{"formula": "CaGa2Te4", "sg": "P-42m", "xc": "hybrid DFT (HSE06)", "threshold energy for strong absorption (10 per micrometer) [eV]": 2.900, "reflectivity at 589 nm [%]": 23.42, "refractive index n (λ = 589 nm)": 2.864, "k (589 nm)": 0.172, "refractive index n (λ = 193 nm)": 1.809, "k (193 nm)": 1.795}
{"formula": "Rb4TiVF10", "sg": "C2/m", "xc": "vdW-DF-C09", "net spin moment [Bohr magnetons per atom]": 0.19}
{"formula": "CdCu2I4", "sg": "I-42m", "xc": "GFN1-xTB (tight binding)", "C13 [GPa]": 13.93, "C33 [GPa]": 28.99, "C44 [GPa]": 13.17, "ν_VRH": 0.265, "longitudinal wave velocity of the polycrystalline aggregate [km/s]": 2.537, "isotropic aggregate V_S [km/s]": 1.435}
{"formula": "Rb2PdPtO4", "sg": "C2", "case": "C2 order", "xc": "SevenNet-0 (machine-learned potential)", "formation energy from the elements [eV atom⁻¹]": -0.95}
{"formula": "lanthanum chromate(V) (LaCrO4)", "sg": "I4_1/a", "case": "in the unit cell of LaMoO4", "xc": "DFT (PBEsol)", "calculated E_g [eV]": 0.00}
{"formula": "SrHfGe2O6", "sg": "F-43m", "case": "in the unit cell of SrHfPb2O6", "xc": "hybrid DFT (HSE06)", "calculated E_g [eV]": 3.09}
{"formula": "rhombohedral CoLa2MnO6", "xc": "DFT (r2SCAN)", "lowest optical-branch frequency at the BZ center (negative for an imaginary mode) [cm⁻¹]": -126.8}
{"formula": "Mn2IrIn", "sg": "F-43m", "case": "in the unit cell of Mn2CoIn", "xc": "LDA (VWN)", "net spin moment [Bohr magnetons per atom]": 0.50}
{"formula": "hydrogen chloride (HCl)", "sg": "Pnma", "case": "P = 1.5 GPa", "experiment": "HCl (Cmc21) at ambient pressure: volume 19.77 Å³/atom (diffraction)", "xc": "SevenNet-0+D3(BJ) (machine-learned potential)", "cell volume per atom [Å³/atom]": 16.2}
{"formula": "MgZn2Se3", "sg": "P-3m1", "xc": "MACE-MPA-0 (machine-learned potential)", "bulk modulus B [GPa]": 68}
{"formula": "La4Ni8AgHgSb6", "sg": "I-42m", "xc": "DFT (r2SCAN)", "crystallographic density D_x [g/cm³]": 8.601, "mean nearest-neighbour (NN) spacing [angstrom]": 2.673, "length of lattice vector a [angstrom]": 6.304, "unit-cell edge length c [angstrom]": 20.06, "average Hg-site bond length (4 nearest neighbors) [angstrom]": 2.563}
{"formula": "calcium indium sulfide (CaIn2S4)", "sg": "I422", "experiment": "CaIn2S4 (Fd-3m): band gap 1.98 eV", "xc": "evGW0@r²SCAN", "calculated lowest direct bandgap [eV]": 3.778}
{"formula": "NbCoNiAl", "sg": "F-43m", "xc": "DFT (PBEsol)", "C12 [GPa]": 188.6, "C44 [GPa]": 82.13, "largest on-site spin moment [μB]": 0.459, "magnetocrystalline anisotropy energy E_MCA (positive favors an easy axis) [meV per atom]": 0.000, "volumetric magnetocrystalline anisotropy K_mc (positive for easy axis, negative for easy plane) [MJ/m³]": 0.000, "orbital moment of the most magnetic element [μB]": 0.023}
{"formula": "Ti8Ru3Pd", "sg": "P4/mmm", "xc": "DFT (r2SCAN)", "lowest optical-branch frequency at the BZ center (negative for an imaginary mode) [cm⁻¹]": 56.44}
{"formula": "FeB-type titanium monoboride", "experiment": "volume 10.67 Å³/atom (diffraction)", "xc": "hybrid DFT (HSE06)", "cell volume per atom [Å³/atom]": 10.4}
{"formula": "Mg2CdZnS4", "sg": "P3m1", "case": "P3m1-type order, 30% pairs of dissimilar atoms", "xc": "PET-OMAD-S (machine-learned potential)", "E − E(P3m1 order, 20% unlike pairs) [meV per atom]": 0.896}
{"formula": "Nb3Cr5", "sg": "Cmmm", "case": "in the unit cell of V3Cr5", "xc": "MGGAC", "density of states within about 0.2 eV of the Fermi energy [states/eV per atom]": 0.634}
{"formula": "boron monophosphide (BP)", "sg": "P6_3/mmc", "case": "+0.75% (0001) biaxial strain", "xc": "DFT-LDA", "direction-averaged hole mass m_h (harmonic mean) [m_0]": 0.323}
{"formula": "MoMnCo6", "sg": "P-6m2", "xc": "N12", "calculated E_g [eV]": 0.00}
{"formula": "LiYTi2O6", "sg": "R3", "case": "[11-20] axis strained uniaxially by +0.5%", "xc": "DFT (PBEsol)", "remark": "doubtful", "CBM effective mass [m_0]": 2.14}
{"formula": "V2Sn3S6Se4", "sg": "P3m1", "case": "[11-20] axis strained uniaxially by +3%", "xc": "SCAN+rVV10", "spin polarization near the Fermi level [%]": 59.32, "largest on-site spin moment [μB]": 1.394}
{"formula": "Mg2Pb3Se3S2", "sg": "Imm2", "case": "-0.75% uniaxial strain along [100]", "xc": "hybrid DFT (HSE06)", "cell volume per atom [Å³/atom]": 24.8}
{"formula": "MoFe4Au", "sg": "F-43m", "case": "-1% biaxial strain in the (001) plane", "xc": "TM", "remark": "doubtful", "density of states within about 0.2 eV of the Fermi energy [states/eV per atom]": 0.709, "spin polarization near the Fermi level [%]": 1.67, "largest on-site spin moment [μB]": 1.834}
{"formula": "ZrSi4C5", "sg": "R3m", "case": "in the unit cell of TiSi4C5", "xc": "DFT (r2SCAN)", "mean nearest-neighbour (NN) spacing [angstrom]": 1.877, "average Zr-site bond length (4 nearest neighbors) [angstrom]": 2.084}
{"formula": "Cu3Au-type VPt3", "experiment": "VPt3 (I4/mmm): formation enthalpy -110 kJ/mol (direct synthesis calorimetry at 1473 K)", "xc": "r²SCAN+rVV10", "formation energy from the elements [eV atom⁻¹]": -0.52}
{"formula": "Ni5TlAs", "sg": "P4/mmm", "xc": "v2-sregTM", "reflectivity at 589 nm [%]": 60.16, "refractive index n (λ = 589 nm)": 2.250, "k (589 nm)": 3.468, "refractive index n (λ = 193 nm)": 1.757, "k (193 nm)": 1.872}
{"formula": "NiAgAs", "sg": "F-43m", "xc": "PET-OMat-S (machine-learned potential)", "G_Hill [GPa]": 7.77, "Hill-averaged Young's modulus [GPa]": 22.74, "C11 [GPa]": 133.6, "C12 [GPa]": 93.68, "C44 [GPa]": 3.62, "ν_VRH": 0.465}
{"formula": "PdPt3Si4", "sg": "P-1", "case": "[100] axis strained uniaxially by -3%", "xc": "HISS+SOC", "density of states within about 0.4 eV of the Fermi energy [states/eV per atom]": 0.195}
{"formula": "Sr4Au3Sb", "sg": "I4/mmm", "case": "+1% (001) biaxial strain", "xc": "hybrid DFT (HSE06)", "calculated E_g [eV]": 0.00}
{"formula": "Ba2ScAuS6", "sg": "Fm-3m", "xc": "DFT (PBEsol)", "formation energy from the elements [eV atom⁻¹]": -1.15}
{"formula": "HfSn2ZrSe8", "sg": "P3m1", "xc": "mBEEF", "remark": "doubtful: it includes the strain energy of another functional's geometry", "formation energy from the elements [eV atom⁻¹]": -0.86}
{"formula": "AgSc2CSn", "sg": "P4/mmm", "xc": "DFT (r2SCAN)", "formation energy from the elements [eV atom⁻¹]": -0.41}